PBEsol predicts that pyrochlore V₂Lu₂O₇ (external pressure of 4 GPa) has a degree of spin polarisation around EF of 97.57 % and a largest single-site spin moment (m_max) of 0.996 μB. Measurements on V2Lu2O7 (Fd-3m) at ambient pressure find an ordered moment of 0.95 μB (powder, for V, 5 K, SQUID saturation moment per V).
PBEsol gives EuPt5 in P6/mmm a degree of spin polarisation around EF of 68.29 % and a largest single-site spin moment (m_max) of 6.388 μB.
LDA gives Pt₇Co in Fm3̄m a degree of spin polarisation around EF of -32.04 %, a Voigt–Reuss–Hill shear modulus of 94.74 GPa, an aggregate Young's modulus Y (VRH) of 256.9 GPa, an elastic constant C11 of 393.4 GPa, an elastic constant C12 of 248.5 GPa and an elastic constant C44 of 113.3 GPa.
vdW-DF gives CoAu₄Zr₅ in P4/mmm a degree of spin polarisation around EF of 2.29 % and a largest single-site spin moment (m_max) of 0.777 μB.
r2SCAN gives ZrCuAl in Imma a degree of spin polarisation around EF of -4.53 %.
r2SCAN+D3(BJ) predicts that Cu2CrCl6 in R3 (on the lattice of Cu2MoCl6) (remark: doubtful) has a degree of spin polarisation around EF of -78.75 %.
SOGGA predicts that FeBa₂O₅ in I4mm (↑↑ spin arrangement) has a degree of spin polarisation around EF of 60.60 % and a largest single-site spin moment (m_max) of 1.567 μB.
rMGGAC predicts that Hf2VS6 in R-3 (at 2 GPa) has a degree of spin polarisation around EF of 92.64 % and a largest single-site spin moment (m_max) of 1.259 μB.
r2SCAN gives MnSr₃N₃ in P6₃/m (biaxially strained by +1% in the (0001) plane, cell otherwise fixed) (remark: doubtful) a degree of spin polarisation around EF of 64.65 %.
HSE06 predicts that CuCoAs in P4/nmm has a degree of spin polarisation around EF of 35.33 % and a largest single-site spin moment (m_max) of 1.822 μB.
SCAN gives Pt₂CoSc₃ in P4/mmm (biaxially strained by +1.5% in the (001) plane, cell otherwise fixed) (remark: doubtful) a degree of spin polarisation around EF of 28.06 % and a largest single-site spin moment (m_max) of 1.450 μB.
PBEsol predicts that Ni₅Pr in P6/mmm ((0001) in-plane biaxial strain of +2.4%) (remark: doubtful) has a degree of spin polarisation around EF of 81.67 %, a largest single-site spin moment (m_max) of 1.750 μB and an E_strain of -32.87 meV atom⁻¹.
PBEsol predicts that Cu₂CeLaGe₂ in P6̄m2 (fixed LaCeCu₂Si₂ cell) has a degree of spin polarisation around EF of 36.34 % and a largest single-site spin moment (m_max) of 0.450 μB.
rSCAN gives Cd₅Cu₄Mn in P4/mmm (remark: doubtful) a degree of spin polarisation around EF of -10.70 %.
PBEsol gives AuCeGe in P6₃mc ((112̄0) in-plane biaxial strain of -2.4%) a degree of spin polarisation around EF of 85.82 %, a largest single-site spin moment (m_max) of 0.792 μB, an E_strain of 12.71 meV atom⁻¹ and an average in-plane stress (tensile positive) of -3.820 GPa. In the lab, unstrained AuCeGe (P63mc) shows an ordered moment of 1.1 μB (for Ce, neutron powder diffraction).
revTPSS gives NiCoV₂Si₂ in P4̄m2 (remark: doubtful) a degree of spin polarisation around EF of 50.47 %.